Calculated properties

Task: estimate the r²SCAN result for hexagonal GdCsO$_{2}$ (space group P6$_{3}$/mmc, #194).
Answer: volume 19.1 Å³/atom

Task: estimate the r²SCAN result for Ta3Ni4Sn4 (space group I-42m).
Answer: volume 18.9 Å³/atom

Q: What does GGA-PBE give for orthorhombic CaLi$_{3}$H$_{5}$ (space group Cmcm, #63)?
A: The volume is 9.8 Å³/atom.

Q: What does r2SCAN+rVV10 give for tetragonal AlTlSi$_{2}$P$_{4}$ (space group P$\bar{4}$2m, #111)?
A: The volume is 27.2 Å³/atom.

Task: estimate the r²SCAN result for tetragonal Ni$_{4}$HoSb$_{2}$ (space group P4$_{2}$/mnm, #136).
Answer: volume 15.9 Å³/atom

Q: What does r²SCAN give for tetragonal PbLiF$_{3}$ (space group P4mm, #99)?
A: The volume is 12.2 Å³/atom.

Q: What does r2SCAN+rVV10 give for cubic GaInTl$_{2}$F$_{6}$ (space group Fm$\bar{3}$m, #225)?
A: The volume is 17.2 Å³/atom.

Task: estimate the r²SCAN result for monoclinic TiZrZn$_{2}$N$_{4}$ (space group Pm, #6).
Answer: volume 11.5 Å³/atom

Task: estimate the r²SCAN result for hexagonal Ga$_{3}$Pd$_{2}$Ac (space group P6/mmm, #191).
Answer: volume 19.2 Å³/atom

Task: estimate the r2SCAN+rVV10 result for tetragonal ThPbOS$_{2}$ (space group P4/nmm, #129).
Answer: volume 21.0 Å³/atom

Task: estimate the GGA-PBE result for cubic IrLa (space group Pm$\bar{3}$m, #221).
Answer: volume 23.3 Å³/atom

Task: estimate the r²SCAN result for orthorhombic AuAgPd (space group Imm2, #44).
Answer: volume 16.5 Å³/atom

Q: What does r2SCAN+rVV10 give for cubic Sn$_{2}$Cs$_{2}$O$_{3}$ (space group I2$_{1}$3, #199)?
A: The volume is 25.2 Å³/atom.
When Sn2Cs2O3 (Pnma) is measured, the volume is 26.63 Å³/atom (diffraction).

Task: estimate the r2SCAN+rVV10 result for orthorhombic Rh$_{3}$Ru$_{3}$Cs$_{2}$P$_{5}$ (space group Imm2, #44).
Answer: volume 20.2 Å³/atom

Q: What does r²SCAN give for monoclinic V$_{2}$RhScO$_{8}$ (space group C2/m, #12)?
A: The volume is 12.4 Å³/atom.

Q: What does r²SCAN give for trigonal La$_{4}$Ba$_{3}$O$_{9}$ (space group P$\bar{3}$m1, #164)?
A: The volume is 18.3 Å³/atom.

Task: estimate the r²SCAN result for rhombohedral PtBa$_{4}$O$_{6}$ (space group R$\bar{3}$c, #167).
Answer: volume 17.5 Å³/atom
Experimentally, PtBa4O6 (R-3c) has a volume of 17.26 Å³/atom (diffraction).

Task: estimate the r²SCAN result for trigonal Cd$_{2}$Ti$_{2}$NaC (space group P$\bar{3}$m1, #164).
Answer: volume 17.8 Å³/atom

Task: estimate the r2SCAN+rVV10 result for rhombohedral PtTe (space group R$\bar{3}$m, #166).
Answer: volume 23.8 Å³/atom
As measured, PtTe (R-3m) has a volume of 22.65 Å³/atom (diffraction).

Task: estimate the r²SCAN result for FeSi (space group Pm-3m).
Answer: volume 10.1 Å³/atom

Task: estimate the GGA-PBEsol result for Ni2P (space group Pnma).
Answer: volume 10.8 Å³/atom
Experiment gives Ni2P (P-62m) a volume of 11.17 Å³/atom (diffraction).

Q: What does r²SCAN give for trigonal BiB$_{3}$O$_{6}$ (space group P$\bar{3}$, #147) (no spin)?
A: The volume is 12.3 Å³/atom.
Experiment gives BiB3O6 (C2) a volume of 11.13 Å³/atom (diffraction).

Q: What does r²SCAN give for HfNi2Si2 (space group I4/mmm)?
A: The volume is 13.3 Å³/atom.

Task: estimate the r²SCAN result for cubic Ga$_{8}$Rh$_{7}$ (space group Pm$\bar{3}$m, #221).
Answer: volume 14.2 Å³/atom

Task: estimate the BEEF-vdW result for tetragonal Ga$_{5}$CoTi (space group P4/mmm, #123).
Answer: volume 15.7 Å³/atom

Task: estimate the r²SCAN result for ScGeSbO6 (space group P321).
Answer: volume 10.9 Å³/atom

Q: What does GGA-PBEsol give for trigonal PtRu$_{2}$Ho$_{3}$ (space group P$\bar{3}$m1, #164)?
A: The volume is 18.9 Å³/atom.

Q: What does r²SCAN give for monoclinic ScZn$_{2}$Mg$_{6}$LiO$_{10}$ (space group C2/m, #12)?
A: The volume is 9.5 Å³/atom.

Task: estimate the r²SCAN result for trigonal Al$_{2}$Au$_{6}$V$_{6}$C$_{3}$ (space group P$\bar{3}$m1, #164).
Answer: volume 13.7 Å³/atom

Task: estimate the r²SCAN result for Au2Ge5Te6Se2 (space group P-3m1).
Answer: volume 25.6 Å³/atom

Task: estimate the r²SCAN result for hexagonal GaIr$_{2}$Ba$_{3}$ (space group P6$_{3}$/mmc, #194).
Answer: volume 30.8 Å³/atom

Task: estimate the r²SCAN result for rhombohedral Ti$_{5}$Hf$_{6}$N$_{12}$ (space group R$\bar{3}$m, #166).
Answer: volume 11.3 Å³/atom